Relaxed structures from a DFT study of Er on W's site in WSe2 (P63/mmc)

They can include metastable forms and reference structures, such as a clean host or a free molecule. Learned potentials proposed many of the starting structures, and made any amorphous part.

A periodic cell (ErSe76W37, charge -2, atomic moments summing to 0.8 μB), relaxed in r2SCAN+rVV10:
114
Lattice="-11.5501 -8.5737 0 -13.2001 5.7158 0 -6.6001 0 -13.1509" pbc="T T T"
Se -16.334 -7.708 -11.574
Se -18.138 -4.585 -11.568
Se -8.392 0.863 -11.568
Se -24.71 -4.771 -11.528
Se -21.412 -4.774 -11.503
Se -14.857 -4.777 -11.506
Se -26.326 -1.928 -11.531
Se -23.063 -1.909 -11.527
Se -13.209 -1.924 -11.528
Se -9.942 -1.947 -11.535
Se -19.799 -1.835 -11.533
Se -16.479 -1.845 -11.535
Se -24.754 0.933 -11.527
Se -11.598 0.929 -11.533
Se -21.449 0.978 -11.527
Se -18.143 0.981 -11.527
Se -14.838 0.953 -11.537
Se -19.789 3.835 -11.505
Se -16.439 3.774 -11.533
Er -18.131 -6.673 -9.859
W -14.751 -6.702 -9.86
W -26.352 -3.83 -9.861
W -23.065 -3.815 -9.861
W -13.203 -3.826 -9.861
W -19.796 -3.709 -9.861
W -16.474 -3.717 -9.861
W -24.706 -0.969 -9.861
W -11.574 -0.975 -9.861
W -8.317 -1.013 -9.861
W -21.441 -0.916 -9.861
W -18.138 -0.913 -9.861
W -14.836 -0.93 -9.861
W -23.121 1.889 -9.861
W -19.794 1.927 -9.861
W -16.469 1.893 -9.862
W -13.209 1.898 -9.861
W -9.977 1.864 -9.861
W -18.064 4.706 -9.861
Se -21.412 -4.774 -8.219
Se -14.856 -4.777 -8.216
Se -11.554 -4.783 -8.195
Se -18.138 -4.583 -8.153
Se -26.326 -1.928 -8.191
Se -23.062 -1.909 -8.194
Se -13.209 -1.924 -8.195
Se -9.941 -1.947 -8.188
Se -19.799 -1.834 -8.189
Se -16.479 -1.844 -8.188
Se -11.598 0.929 -8.189
Se -8.393 0.862 -8.153
Se -21.448 0.978 -8.195
Se -18.143 0.981 -8.196
Se -14.838 0.953 -8.186
Se -19.789 3.835 -8.218
Se -16.438 3.774 -8.189
Se -13.16 3.803 -8.195
Se -16.333 -7.709 -8.147
Se -18.15 -6.668 -4.96
Se -14.847 -6.668 -4.952
Se -19.802 -3.809 -4.953
Se -16.498 -3.81 -4.954
Se -18.15 -0.953 -4.952
Se -14.849 -0.953 -4.95
Se -11.55 -0.953 -4.951
Se -8.25 -0.955 -4.954
Se -4.95 -0.954 -4.954
Se -19.801 1.906 -4.953
Se -16.5 1.906 -4.951
Se -13.2 1.906 -4.951
Se -9.902 1.907 -4.954
Se -11.549 -6.668 -4.945
Se -23.1 -3.809 -4.95
Se -13.199 -3.812 -4.949
Se -9.902 -3.812 -4.949
Se -21.452 -0.953 -4.949
Se -14.85 4.765 -4.95
W -13.2 -7.621 -3.282
W -21.451 -4.762 -3.286
W -18.15 -4.762 -3.292
W -14.85 -4.763 -3.286
W -11.55 -4.763 -3.28
W -8.249 -4.763 -3.286
W -23.099 -1.905 -3.281
W -19.8 -1.905 -3.286
W -16.499 -1.906 -3.288
W -13.199 -1.906 -3.285
W -9.899 -1.905 -3.287
W -6.599 -1.906 -3.287
W -18.15 0.953 -3.288
W -14.849 0.953 -3.286
W -11.55 0.953 -3.287
W -8.25 0.953 -3.293
W -4.949 0.953 -3.292
W -16.5 3.811 -3.287
W -13.2 3.811 -3.286
Se -14.853 -6.668 -1.621
Se -11.55 -6.669 -1.613
Se -23.1 -3.812 -1.618
Se -19.799 -3.811 -1.623
Se -16.501 -3.811 -1.623
Se -13.202 -3.81 -1.618
Se -9.898 -3.809 -1.619
Se -6.6 -3.811 -1.621
Se -21.448 -0.951 -1.619
Se -18.149 -0.953 -1.623
Se -14.85 -0.952 -1.622
Se -11.549 -0.952 -1.622
Se -8.249 -0.951 -1.625
Se -4.95 -0.951 -1.623
Se -16.5 1.905 -1.623
Se -13.2 1.907 -1.621
Se -9.899 1.905 -1.625
Se -6.6 1.906 -1.628
Se -14.85 4.762 -1.62

A periodic cell (ErSe36W17, charge +1), relaxed in HSE06 with forces of up to 0.17 eV/Å left:
54
Lattice="9.9001 0 0 4.95 8.5737 0 0 0 13.1509" pbc="T T T"
Se 8.286 6.688 1.544
Se 1.82 0.843 1.592
Se 4.973 0.922 1.569
Se 8.12 0.88 1.588
Se 9.893 4.018 1.585
Se 11.532 6.713 1.57
Se 3.241 3.778 1.687
Se 6.613 3.807 1.657
Se 4.953 6.685 1.66
W 3.429 1.793 3.287
W 6.519 1.865 3.283
Er 9.905 1.917 3.284
W 4.935 4.753 3.284
W 8.203 4.909 3.285
W 11.518 4.935 3.283
W 6.715 7.507 3.284
W 9.89 7.619 3.285
W 13.123 7.574 3.286
Se 3.24 3.78 4.883
Se 6.612 3.808 4.912
Se 4.953 6.686 4.908
Se 1.819 0.844 4.978
Se 4.976 0.922 5.001
Se 8.121 0.878 4.981
Se 9.894 4.019 4.982
Se 8.287 6.686 5.025
Se 11.532 6.712 4.998
Se 3.3 1.903 8.21
Se 6.6 1.904 8.211
Se 9.901 1.904 8.208
Se 4.946 4.76 8.209
Se 8.248 4.76 8.212
Se 11.551 4.761 8.209
Se 6.599 7.62 8.213
Se 9.901 7.623 8.213
Se 13.2 7.621 8.21
W 1.655 0.958 9.861
W 4.954 0.959 9.86
W 8.256 0.958 9.86
W 3.303 3.814 9.859
W 6.602 3.814 9.861
W 9.906 3.814 9.858
W 4.953 6.671 9.858
W 8.254 6.673 9.859
W 11.557 6.671 9.858
Se 3.299 1.905 11.51
Se 6.599 1.905 11.509
Se 9.9 1.906 11.511
Se 4.946 4.761 11.51
Se 8.249 4.762 11.505
Se 11.549 4.764 11.509
Se 6.597 7.62 11.507
Se 9.902 7.621 11.505
Se 13.199 7.621 11.508

A periodic cell (ErSe36W17, net moment 1 μB), relaxed in HSE06:
54
Lattice="9.9001 0 0 4.95 8.5737 0 0 0 13.1509" pbc="T T T"
Se 1.811 0.856 1.58
Se 4.966 0.932 1.596
Se 8.127 0.875 1.584
Se 9.905 3.992 1.581
Se 8.291 6.686 1.574
Se 11.543 6.686 1.594
Se 3.291 3.801 1.664
Se 6.632 3.805 1.659
Se 4.966 6.687 1.656
W 3.39 1.845 3.286
W 6.536 1.861 3.286
Er 9.916 1.909 3.29
W 4.964 4.762 3.286
W 8.245 4.886 3.287
W 11.552 4.863 3.286
W 6.703 7.545 3.285
W 9.904 7.615 3.286
W 13.137 7.57 3.286
Se 3.291 3.8 4.907
Se 6.631 3.804 4.914
Se 4.967 6.687 4.916
Se 1.814 0.854 4.993
Se 4.966 0.931 4.976
Se 8.124 0.872 4.991
Se 9.906 3.994 4.995
Se 8.291 6.686 4.998
Se 11.544 6.685 4.978
Se 3.3 1.905 8.209
Se 6.599 1.905 8.209
Se 9.9 1.905 8.206
Se 4.948 4.763 8.207
Se 8.248 4.762 8.209
Se 11.55 4.762 8.208
Se 6.599 7.621 8.21
Se 9.9 7.623 8.211
Se 13.2 7.621 8.209
W 1.654 0.958 9.859
W 4.954 0.959 9.859
W 8.255 0.958 9.859
W 3.304 3.815 9.859
W 6.603 3.815 9.859
W 9.905 3.814 9.858
W 4.954 6.671 9.858
W 8.253 6.673 9.859
W 11.556 6.672 9.858
Se 3.299 1.906 11.51
Se 6.6 1.905 11.51
Se 9.899 1.906 11.511
Se 4.948 4.763 11.511
Se 8.249 4.762 11.507
Se 11.549 4.763 11.509
Se 6.598 7.62 11.508
Se 9.901 7.621 11.507
Se 13.2 7.621 11.508

A periodic cell (ErSe36W17, charge -1, net moment 2 μB), relaxed in HSE06 with forces of up to 0.10 eV/Å left:
54
Lattice="9.9001 0 0 4.95 8.5737 0 0 0 13.1509" pbc="T T T"
Se 1.792 0.87 1.573
Se 4.965 0.935 1.587
Se 8.13 0.886 1.576
Se 9.899 3.981 1.576
Se 8.273 6.685 1.593
Se 11.539 6.698 1.591
Se 3.268 3.794 1.671
Se 6.612 3.81 1.655
Se 4.953 6.68 1.653
W 3.385 1.833 3.284
W 6.532 1.872 3.285
Er 9.904 1.907 3.284
W 4.942 4.758 3.284
W 8.233 4.855 3.285
W 11.53 4.875 3.284
W 6.667 7.561 3.283
W 9.902 7.625 3.284
W 13.142 7.579 3.284
Se 3.268 3.794 4.898
Se 6.612 3.809 4.913
Se 4.954 6.68 4.916
Se 1.793 0.869 4.994
Se 4.966 0.933 4.981
Se 8.131 0.884 4.993
Se 9.899 3.979 4.995
Se 8.273 6.685 4.976
Se 11.54 6.697 4.978
Se 3.3 1.905 8.207
Se 6.6 1.905 8.208
Se 9.9 1.905 8.205
Se 4.948 4.762 8.205
Se 8.248 4.762 8.207
Se 11.55 4.762 8.206
Se 6.598 7.621 8.209
Se 9.9 7.622 8.21
Se 13.2 7.622 8.206
W 1.654 0.957 9.86
W 4.954 0.959 9.86
W 8.255 0.958 9.86
W 3.305 3.815 9.859
W 6.602 3.815 9.86
W 9.905 3.815 9.859
W 4.953 6.67 9.859
W 8.253 6.672 9.859
W 11.556 6.671 9.859
Se 3.299 1.905 11.513
Se 6.601 1.905 11.513
Se 9.9 1.905 11.514
Se 4.948 4.762 11.514
Se 8.249 4.762 11.511
Se 11.55 4.763 11.512
Se 6.598 7.62 11.512
Se 9.901 7.62 11.509
Se 13.2 7.621 11.511

A periodic cell (ErSe36W17, charge -2, net moment 1 μB), relaxed in HSE06 with forces of up to 0.10 eV/Å left:
54
Lattice="9.9001 0 0 4.95 8.5737 0 0 0 13.1509" pbc="T T T"
Se 1.794 0.875 1.571
Se 4.955 0.947 1.618
Se 8.124 0.875 1.577
Se 3.317 3.816 1.649
Se 9.91 3.961 1.572
Se 8.285 6.678 1.608
Se 11.548 6.665 1.618
Se 6.629 3.812 1.653
Se 4.97 6.69 1.657
W 3.354 1.893 3.286
W 6.545 1.883 3.286
Er 9.91 1.902 3.289
W 4.97 4.77 3.286
W 8.256 4.837 3.287
W 11.57 4.805 3.286
W 6.684 7.575 3.286
W 9.905 7.615 3.286
W 13.15 7.574 3.286
Se 3.317 3.816 4.923
Se 6.628 3.811 4.919
Se 4.97 6.69 4.916
Se 1.796 0.874 5.002
Se 4.955 0.945 4.954
Se 8.123 0.873 4.998
Se 9.91 3.962 5.004
Se 8.285 6.678 4.965
Se 11.549 6.665 4.955
Se 3.3 1.906 8.205
Se 6.599 1.906 8.206
Se 9.899 1.905 8.203
Se 4.95 4.764 8.204
Se 8.249 4.763 8.205
Se 11.55 4.763 8.204
Se 6.598 7.621 8.206
Se 9.9 7.623 8.207
Se 13.2 7.622 8.205
W 1.654 0.958 9.858
W 4.954 0.959 9.859
W 8.254 0.958 9.859
W 3.305 3.815 9.859
W 6.603 3.815 9.859
W 9.905 3.815 9.858
W 4.954 6.672 9.859
W 8.253 6.672 9.859
W 11.556 6.672 9.858
Se 3.299 1.905 11.513
Se 6.6 1.905 11.513
Se 9.9 1.905 11.514
Se 4.95 4.763 11.514
Se 8.249 4.762 11.511
Se 11.55 4.763 11.512
Se 6.599 7.621 11.512
Se 9.9 7.62 11.511
Se 13.2 7.621 11.512

A periodic cell (ErSe36W17, charge -3), relaxed in HSE06:
54
Lattice="9.9001 0 0 4.95 8.5737 0 0 0 13.1509" pbc="T T T"
Se 1.773 0.884 1.545
Se 8.127 0.883 1.543
Se 9.902 3.951 1.545
Se 4.955 0.944 1.596
Se 3.291 3.806 1.646
Se 6.607 3.811 1.638
Se 4.954 6.675 1.64
Se 8.259 6.675 1.622
Se 11.544 6.679 1.601
W 3.35 1.866 3.273
W 6.54 1.883 3.272
Er 9.889 1.894 3.273
W 4.949 4.762 3.273
W 8.248 4.801 3.272
W 11.541 4.819 3.273
W 6.632 7.595 3.274
W 9.904 7.624 3.273
W 13.155 7.579 3.274
Se 3.291 3.806 4.9
Se 6.607 3.81 4.906
Se 4.953 6.674 4.909
Se 8.26 6.673 4.925
Se 11.545 6.678 4.945
Se 1.774 0.883 5.002
Se 4.956 0.943 4.95
Se 8.128 0.881 5.004
Se 9.902 3.95 5.001
Se 3.3 1.905 8.193
Se 6.601 1.905 8.193
Se 9.9 1.905 8.19
Se 4.949 4.763 8.19
Se 8.249 4.762 8.193
Se 11.55 4.762 8.193
Se 6.598 7.62 8.193
Se 9.899 7.621 8.194
Se 13.201 7.622 8.192
W 1.655 0.956 9.848
W 4.955 0.958 9.85
W 8.256 0.957 9.848
W 3.306 3.814 9.849
W 6.602 3.814 9.848
W 9.905 3.814 9.849
W 4.954 6.669 9.849
W 8.252 6.671 9.848
W 11.556 6.671 9.848
Se 3.3 1.904 11.505
Se 6.602 1.904 11.505
Se 9.901 1.904 11.507
Se 4.95 4.761 11.508
Se 8.249 4.761 11.503
Se 11.551 4.762 11.504
Se 6.599 7.62 11.504
Se 9.9 7.619 11.503
Se 13.201 7.62 11.504

A periodic cell (ErSe36W17, charge -1), relaxed in HSE06 with forces of up to 0.12 eV/Å left:
54
Lattice="9.9001 0 0 4.95 8.5737 0 0 0 13.1509" pbc="T T T"
Se 1.791 0.868 1.587
Se 4.939 0.948 1.622
Se 8.095 0.865 1.581
Se 3.31 3.821 1.644
Se 9.896 3.974 1.588
Se 8.28 6.681 1.595
Se 11.532 6.663 1.616
Se 6.622 3.814 1.65
Se 4.959 6.699 1.655
W 3.34 1.901 3.284
W 6.529 1.887 3.285
Er 9.885 1.896 3.283
W 4.963 4.775 3.284
W 11.564 4.806 3.285
W 8.245 4.856 3.285
W 6.689 7.569 3.283
W 9.891 7.613 3.284
W 13.132 7.566 3.283
Se 4.939 0.947 4.947
Se 3.311 3.82 4.925
Se 6.622 3.813 4.918
Se 4.96 6.7 4.913
Se 1.79 0.867 4.978
Se 8.097 0.864 4.986
Se 9.897 3.972 4.981
Se 8.279 6.682 4.973
Se 11.533 6.662 4.952
Se 3.3 1.905 8.208
Se 6.599 1.905 8.208
Se 9.9 1.904 8.206
Se 4.95 4.763 8.207
Se 8.249 4.762 8.209
Se 11.55 4.762 8.207
Se 6.6 7.621 8.21
Se 9.901 7.622 8.209
Se 13.199 7.621 8.208
W 1.655 0.958 9.861
W 4.954 0.959 9.86
W 8.254 0.957 9.86
W 3.305 3.815 9.86
W 6.604 3.815 9.86
W 9.905 3.814 9.859
W 4.954 6.672 9.859
W 8.254 6.673 9.86
W 11.556 6.671 9.86
Se 3.299 1.905 11.513
Se 6.599 1.905 11.512
Se 9.899 1.905 11.514
Se 4.95 4.763 11.513
Se 8.25 4.763 11.51
Se 11.55 4.763 11.512
Se 6.599 7.621 11.511
Se 9.901 7.621 11.511
Se 13.199 7.62 11.512

A periodic cell (ErSe36W17, net moment 3 μB), relaxed in HSE06:
54
Lattice="9.9001 0 0 4.95 8.5737 0 0 0 13.1509" pbc="T T T"
Se 1.793 0.871 1.568
Se 4.958 0.933 1.591
Se 8.121 0.879 1.571
Se 9.899 3.983 1.567
Se 8.276 6.686 1.596
Se 11.534 6.69 1.591
Se 3.283 3.803 1.661
Se 6.616 3.806 1.658
Se 4.952 6.687 1.657
W 3.376 1.849 3.284
W 6.52 1.857 3.285
Er 9.9 1.906 3.284
W 4.947 4.761 3.284
W 8.251 4.855 3.285
W 11.539 4.859 3.284
W 6.678 7.576 3.284
W 9.905 7.625 3.284
W 13.119 7.575 3.284
Se 3.283 3.803 4.908
Se 6.617 3.805 4.911
Se 4.952 6.686 4.911
Se 1.794 0.87 5.001
Se 4.958 0.932 4.978
Se 8.121 0.879 4.997
Se 9.899 3.981 5.001
Se 8.276 6.686 4.972
Se 11.535 6.689 4.977
Se 3.3 1.905 8.21
Se 6.599 1.905 8.21
Se 9.9 1.904 8.207
Se 4.949 4.762 8.207
Se 8.249 4.762 8.21
Se 11.55 4.762 8.209
Se 6.599 7.62 8.21
Se 9.899 7.621 8.212
Se 13.201 7.621 8.21
W 1.654 0.957 9.86
W 4.954 0.958 9.86
W 8.255 0.958 9.86
W 3.305 3.815 9.86
W 6.603 3.815 9.86
W 9.905 3.815 9.859
W 4.954 6.671 9.86
W 8.253 6.672 9.86
W 11.556 6.672 9.859
Se 3.299 1.905 11.511
Se 6.6 1.906 11.51
Se 9.899 1.905 11.512
Se 4.949 4.763 11.512
Se 8.248 4.762 11.509
Se 11.55 4.763 11.509
Se 6.599 7.62 11.509
Se 9.9 7.62 11.508
Se 13.2 7.62 11.509

A periodic cell (ErSe36W17, charge +1), relaxed in DD-RSH-CAM with forces of up to 0.16 eV/Å left:
54
Lattice="9.9001 0 0 4.95 8.5737 0 0 0 13.1509" pbc="T T T"
Se 8.285 6.688 1.541
Se 1.824 0.84 1.581
Se 4.973 0.924 1.569
Se 8.119 0.879 1.578
Se 9.892 4.021 1.574
Se 11.534 6.712 1.57
Se 3.243 3.778 1.68
Se 6.613 3.808 1.651
Se 4.954 6.684 1.655
W 3.423 1.796 3.288
W 6.523 1.867 3.282
Er 9.908 1.918 3.284
W 4.935 4.752 3.284
W 8.204 4.906 3.285
W 11.516 4.927 3.282
W 6.713 7.51 3.284
W 9.889 7.619 3.285
W 13.127 7.577 3.287
Se 3.241 3.781 4.889
Se 6.612 3.809 4.918
Se 4.954 6.686 4.914
Se 1.822 0.841 4.99
Se 4.975 0.924 5.002
Se 8.12 0.877 4.991
Se 9.893 4.024 4.994
Se 8.286 6.685 5.028
Se 11.533 6.711 4.998
Se 3.299 1.902 8.206
Se 6.599 1.904 8.207
Se 9.9 1.903 8.204
Se 4.946 4.76 8.205
Se 8.248 4.759 8.208
Se 11.55 4.76 8.204
Se 6.599 7.62 8.209
Se 9.901 7.623 8.21
Se 13.199 7.62 8.206
W 1.655 0.958 9.861
W 4.954 0.96 9.861
W 8.256 0.958 9.86
W 3.304 3.814 9.859
W 6.602 3.814 9.861
W 9.905 3.814 9.858
W 4.952 6.671 9.858
W 8.255 6.673 9.859
W 11.557 6.671 9.858
Se 3.298 1.906 11.515
Se 6.599 1.905 11.513
Se 9.9 1.906 11.515
Se 4.945 4.761 11.514
Se 8.249 4.762 11.509
Se 11.548 4.763 11.513
Se 6.596 7.62 11.511
Se 9.902 7.621 11.509
Se 13.199 7.621 11.512

A periodic cell (ErSe36W17, net moment 1 μB), relaxed in DD-RSH-CAM:
54
Lattice="9.9001 0 0 4.95 8.5737 0 0 0 13.1509" pbc="T T T"
Se 1.816 0.852 1.571
Se 4.966 0.933 1.593
Se 8.124 0.873 1.575
Se 9.904 3.998 1.573
Se 8.291 6.686 1.57
Se 11.544 6.687 1.591
Se 3.291 3.8 1.661
Se 6.632 3.806 1.654
Se 4.966 6.688 1.652
W 3.388 1.844 3.286
W 6.538 1.862 3.286
Er 9.916 1.909 3.29
W 4.964 4.761 3.286
W 8.243 4.886 3.288
W 11.55 4.862 3.286
W 6.703 7.544 3.285
W 9.903 7.614 3.286
W 13.139 7.572 3.286
Se 3.291 3.8 4.911
Se 6.632 3.805 4.918
Se 4.967 6.687 4.92
Se 1.819 0.851 5.002
Se 4.967 0.932 4.979
Se 8.121 0.87 5
Se 9.905 4 5.003
Se 8.291 6.687 5.002
Se 11.545 6.686 4.98
Se 3.299 1.905 8.205
Se 6.599 1.905 8.205
Se 9.9 1.904 8.202
Se 4.948 4.762 8.203
Se 8.248 4.762 8.205
Se 11.55 4.762 8.204
Se 6.598 7.621 8.206
Se 9.9 7.622 8.207
Se 13.199 7.621 8.204
W 1.654 0.958 9.859
W 4.954 0.96 9.859
W 8.255 0.958 9.859
W 3.304 3.815 9.859
W 6.603 3.815 9.859
W 9.905 3.814 9.858
W 4.954 6.671 9.858
W 8.253 6.673 9.859
W 11.556 6.672 9.858
Se 3.298 1.906 11.514
Se 6.599 1.905 11.514
Se 9.899 1.905 11.515
Se 4.948 4.762 11.515
Se 8.249 4.762 11.511
Se 11.549 4.763 11.513
Se 6.598 7.62 11.512
Se 9.9 7.621 11.511
Se 13.199 7.621 11.512

A periodic cell (ErSe36W17, charge -1, net moment 2 μB), relaxed in DD-RSH-CAM:
54
Lattice="9.9001 0 0 4.95 8.5737 0 0 0 13.1509" pbc="T T T"
Se 1.803 0.866 1.56
Se 4.965 0.934 1.586
Se 8.119 0.879 1.566
Se 9.9 3.993 1.563
Se 4.952 6.679 1.649
Se 8.272 6.687 1.589
Se 11.539 6.699 1.588
Se 3.27 3.796 1.669
Se 6.613 3.809 1.653
W 3.387 1.829 3.284
W 6.532 1.869 3.284
Er 9.905 1.906 3.284
W 4.944 4.759 3.284
W 8.234 4.86 3.285
W 11.528 4.879 3.284
W 6.665 7.559 3.284
W 9.9 7.624 3.284
W 13.143 7.578 3.284
Se 3.27 3.795 4.9
Se 6.613 3.808 4.915
Se 4.953 6.679 4.92
Se 1.803 0.865 5.007
Se 4.966 0.933 4.983
Se 8.12 0.878 5.003
Se 9.9 3.991 5.007
Se 8.272 6.686 4.979
Se 11.54 6.697 4.98
Se 3.299 1.905 8.204
Se 6.599 1.905 8.205
Se 9.899 1.905 8.202
Se 4.948 4.762 8.202
Se 8.248 4.762 8.205
Se 11.55 4.762 8.204
Se 6.598 7.62 8.205
Se 9.899 7.622 8.207
Se 13.2 7.621 8.204
W 1.654 0.957 9.86
W 4.954 0.959 9.86
W 8.255 0.958 9.86
W 3.305 3.815 9.86
W 6.602 3.815 9.86
W 9.905 3.815 9.859
W 4.954 6.67 9.859
W 8.253 6.672 9.86
W 11.556 6.672 9.859
Se 3.299 1.905 11.516
Se 6.6 1.905 11.516
Se 9.9 1.905 11.518
Se 4.948 4.761 11.518
Se 8.248 4.761 11.514
Se 11.55 4.762 11.515
Se 6.598 7.619 11.514
Se 9.9 7.62 11.513
Se 13.2 7.62 11.514

A periodic cell (ErSe36W17, charge -2, net moment 1 μB), relaxed in DD-RSH-CAM:
54
Lattice="9.9001 0 0 4.95 8.5737 0 0 0 13.1509" pbc="T T T"
Se 1.798 0.874 1.562
Se 4.955 0.947 1.614
Se 8.121 0.873 1.566
Se 3.316 3.815 1.647
Se 6.63 3.812 1.65
Se 9.91 3.965 1.564
Se 8.284 6.679 1.605
Se 11.549 6.667 1.614
Se 4.97 6.691 1.653
W 3.354 1.89 3.286
W 6.546 1.881 3.286
Er 9.908 1.899 3.289
W 4.97 4.77 3.286
W 8.259 4.837 3.287
W 11.568 4.806 3.286
W 6.682 7.577 3.286
W 9.905 7.615 3.286
W 13.151 7.576 3.286
Se 3.316 3.815 4.926
Se 6.63 3.811 4.922
Se 4.97 6.69 4.92
Se 1.8 0.872 5.011
Se 4.956 0.945 4.958
Se 8.12 0.871 5.008
Se 9.911 3.966 5.011
Se 8.285 6.679 4.967
Se 11.55 6.666 4.959
Se 3.299 1.906 8.201
Se 6.599 1.906 8.201
Se 9.899 1.905 8.199
Se 4.949 4.764 8.2
Se 8.248 4.763 8.201
Se 11.549 4.763 8.2
Se 6.598 7.621 8.202
Se 9.899 7.623 8.203
Se 13.199 7.622 8.201
W 1.654 0.958 9.859
W 4.954 0.959 9.859
W 8.254 0.958 9.859
W 3.305 3.816 9.859
W 6.603 3.815 9.859
W 9.905 3.815 9.858
W 4.954 6.672 9.859
W 8.253 6.672 9.859
W 11.556 6.672 9.858
Se 3.298 1.905 11.517
Se 6.6 1.905 11.517
Se 9.899 1.905 11.518
Se 4.95 4.763 11.518
Se 8.249 4.762 11.515
Se 11.55 4.763 11.516
Se 6.599 7.621 11.516
Se 9.9 7.62 11.515
Se 13.199 7.621 11.516

A periodic cell (ErSe36W17, charge -3), relaxed in DD-RSH-CAM:
54
Lattice="9.9001 0 0 4.95 8.5737 0 0 0 13.1509" pbc="T T T"
Se 1.777 0.882 1.537
Se 8.124 0.881 1.534
Se 9.902 3.956 1.537
Se 4.956 0.944 1.591
Se 3.29 3.805 1.644
Se 6.608 3.81 1.636
Se 4.954 6.677 1.638
Se 8.26 6.675 1.618
Se 11.544 6.68 1.596
W 3.35 1.863 3.273
W 6.54 1.88 3.272
Er 9.889 1.894 3.273
W 4.949 4.762 3.273
W 8.25 4.803 3.272
W 11.538 4.821 3.272
W 6.635 7.596 3.274
W 9.904 7.624 3.273
W 13.152 7.58 3.274
Se 3.29 3.805 4.902
Se 6.609 3.81 4.908
Se 4.953 6.675 4.911
Se 8.261 6.674 4.929
Se 1.778 0.881 5.011
Se 4.956 0.942 4.955
Se 8.124 0.879 5.013
Se 9.903 3.955 5.009
Se 11.544 6.678 4.95
Se 3.3 1.904 8.189
Se 6.6 1.904 8.19
Se 9.9 1.905 8.187
Se 4.949 4.762 8.185
Se 8.248 4.761 8.19
Se 11.55 4.762 8.188
Se 6.598 7.619 8.189
Se 9.899 7.621 8.191
Se 13.201 7.622 8.188
W 1.655 0.956 9.848
W 4.955 0.958 9.85
W 8.256 0.957 9.849
W 3.306 3.814 9.849
W 6.601 3.814 9.848
W 9.905 3.814 9.849
W 4.953 6.669 9.849
W 8.252 6.671 9.849
W 11.556 6.671 9.848
Se 3.299 1.904 11.509
Se 6.602 1.903 11.509
Se 9.901 1.904 11.51
Se 4.95 4.761 11.512
Se 8.248 4.761 11.507
Se 11.551 4.762 11.508
Se 6.598 7.62 11.508
Se 9.9 7.619 11.507
Se 13.201 7.62 11.508

A periodic cell (ErSe36W17, charge -1), relaxed in DD-RSH-CAM with forces of up to 0.11 eV/Å left:
54
Lattice="9.9001 0 0 4.95 8.5737 0 0 0 13.1509" pbc="T T T"
Se 1.795 0.867 1.578
Se 4.94 0.949 1.619
Se 8.092 0.863 1.569
Se 3.31 3.821 1.641
Se 6.623 3.814 1.646
Se 9.897 3.978 1.58
Se 4.959 6.7 1.65
Se 8.279 6.681 1.592
Se 11.533 6.664 1.613
W 3.339 1.899 3.284
W 6.531 1.886 3.285
Er 9.884 1.893 3.283
W 4.963 4.776 3.284
W 11.562 4.806 3.285
W 8.247 4.854 3.285
W 6.687 7.571 3.283
W 9.892 7.613 3.284
W 13.134 7.568 3.283
Se 4.94 0.947 4.95
Se 3.311 3.82 4.928
Se 6.622 3.813 4.923
Se 4.961 6.7 4.918
Se 1.794 0.866 4.987
Se 8.094 0.862 4.998
Se 9.898 3.975 4.99
Se 8.278 6.682 4.975
Se 11.534 6.663 4.956
Se 3.299 1.905 8.204
Se 6.599 1.905 8.204
Se 9.899 1.904 8.203
Se 4.949 4.763 8.204
Se 8.249 4.762 8.204
Se 11.55 4.762 8.203
Se 6.599 7.621 8.206
Se 9.901 7.622 8.205
Se 13.199 7.62 8.204
W 1.655 0.958 9.861
W 4.954 0.959 9.86
W 8.254 0.957 9.86
W 3.305 3.815 9.86
W 6.604 3.815 9.861
W 9.905 3.814 9.859
W 4.954 6.672 9.859
W 8.254 6.673 9.86
W 11.556 6.671 9.86
Se 3.299 1.905 11.517
Se 6.599 1.904 11.517
Se 9.899 1.905 11.518
Se 4.949 4.763 11.517
Se 8.249 4.762 11.514
Se 11.55 4.762 11.515
Se 6.599 7.62 11.515
Se 9.901 7.621 11.515
Se 13.199 7.62 11.516

A periodic cell (ErSe36W17, net moment 3 μB), relaxed in DD-RSH-CAM:
54
Lattice="9.9001 0 0 4.95 8.5737 0 0 0 13.1509" pbc="T T T"
Se 1.797 0.869 1.559
Se 4.958 0.934 1.588
Se 8.117 0.878 1.562
Se 9.899 3.987 1.558
Se 8.276 6.687 1.593
Se 11.534 6.69 1.587
Se 3.283 3.803 1.657
Se 6.617 3.806 1.654
Se 4.952 6.687 1.653
W 3.374 1.848 3.285
W 6.522 1.858 3.285
Er 9.9 1.906 3.284
W 4.947 4.761 3.284
W 8.251 4.854 3.285
W 11.538 4.857 3.284
W 6.677 7.577 3.284
W 9.905 7.626 3.284
W 13.12 7.577 3.283
Se 3.283 3.803 4.911
Se 6.617 3.806 4.915
Se 4.953 6.687 4.915
Se 1.797 0.868 5.01
Se 4.958 0.932 4.982
Se 8.118 0.877 5.007
Se 9.899 3.986 5.011
Se 8.276 6.686 4.976
Se 11.536 6.689 4.981
Se 3.3 1.904 8.206
Se 6.599 1.904 8.206
Se 9.9 1.904 8.203
Se 4.949 4.762 8.203
Se 8.248 4.762 8.206
Se 11.55 4.761 8.205
Se 6.598 7.62 8.207
Se 9.899 7.621 8.208
Se 13.201 7.621 8.206
W 1.654 0.957 9.86
W 4.954 0.959 9.86
W 8.255 0.958 9.86
W 3.305 3.815 9.86
W 6.603 3.815 9.86
W 9.905 3.815 9.859
W 4.954 6.671 9.86
W 8.253 6.672 9.86
W 11.556 6.672 9.859
Se 3.298 1.905 11.515
Se 6.6 1.905 11.514
Se 9.899 1.905 11.516
Se 4.948 4.762 11.516
Se 8.248 4.762 11.513
Se 11.55 4.763 11.513
Se 6.598 7.62 11.514
Se 9.899 7.62 11.511
Se 13.199 7.62 11.513
